| Compound | Space group | Case | lab value | Theory | Remark | Result |
|---|---|---|---|---|---|---|
| AsPbSbSi | R3m, no. 160 | atomically thin sheet, 2 layers thick | - | DFT (LDA) | - | cleaving energy 0.13 J m⁻² |
| Bi4ClO4P | C2/m, no. 12 | - | - | DFT (PBE) | doubtful: it includes the strain energy of another functional's geometry | enthalpy of formation -0.92 eV/atom |
| MoRb4Se4 | P-43m, no. 215 | - | - | DFT (PBEsol) | - | largest local spin magnetic moment μ_spin 1.383 Bohr magnetons |
| As3Ga4P | R3m, no. 160 | -0.5% biaxial strain in the (0001) plane ({111} of the parent cubic lattice) | As3Ga4P (alloy, F-43m): band gap = 1.72 eV (film, photoluminescence) | SCAN | - | theoretical largest gap near EF 0.802 eV; theoretical energy gap between occupied and unoccupied states 0.802 eV |
| strontium lanthanum gallate | I4mm, no. 107 | neutral strontium-on-lanthanum antisite, 35 atoms per supercell, pure elements as reference | - | DFT (PBEsol) | - | formation energy 3.45 eV |
| LaCuOSe | P4/nmm | (100) surface, 4.0 Å film | - | DFT (PBEsol) | - | surface energy γ 0.74 J m⁻² |
| wurtzite boron phosphide | P63mc, no. 186 | (11-20)-oriented surface, d_slab = 14.4 Å | BP (F-43m): smallest direct gap = 4.25 eV (film, photo- and electroreflectance) | DFT (PBEsol) | - | theoretical smallest valence-to-conduction band gap at the same k-point 1.255 eV |
| GeNiPtSi | Pmn21, no. 31 | - | - | DFT (PBEsol) | - | volume per atom 14.1 Å^3/atom |
| cubic lithium sulphide | - | - | - | r²SCANh | - | theoretical largest gap near EF 4.453 eV; theoretical energy gap between occupied and unoccupied states 4.453 eV |
| GeSi2 | P3m1 | P substituting for Si (site 1 of 8), 1 in 32 | - | DFT (LDA) | - | substitution energy 0.25 eV |
| Hf2ZrSe3Te3 | Cm | sheet, 2 layers | - | PBE+D3(BJ) | - | nearest-neighbor distance averaged over all atoms 2.731 angstrom; distance between the outermost atomic planes 10.17 angstrom; average layer spacing d_avg 6.477 angstrom |
| MnTa2V3 | R-3m, no. 166 | neutral vacant tantalum site, 24-site supercell | - | DFT (PBEsol) | - | density of electronic states g(E) within roughly 0.4 eV on either side of the Fermi level 0.908 states/eV per atom |
| MgCdZn4O6 | P1 | neutral Zn vacancy (site 2 of 4), 24-atom cell | - | DFT (PBE) | - | total spin moment ms of the cell 1.999 Bohr magnetons; largest local spin magnetic moment μ_spin 0.332 Bohr magnetons |
| Hf2ZrTiS8 | P2/m | - | - | PBE+D3(BJ) | - | lattice parameter along the a axis 6.155 angstrom; unit cell dimension b 3.556 angstrom; c lattice constant 11.38 angstrom |
| TiNbC | P3m1 | (11-20) surface, 4.6 Å film | - | DFT (PBE) | - | theoretical band-gap energy 0.00 eV |
| HfN2Nb | P-6m2, no. 187 | tungsten at the niobium position, with 25% tungsten | - | DFT (r2SCAN) | - | density of electronic states g(E) within roughly 0.4 eV on either side of the Fermi level 0.355 states/eV per atom |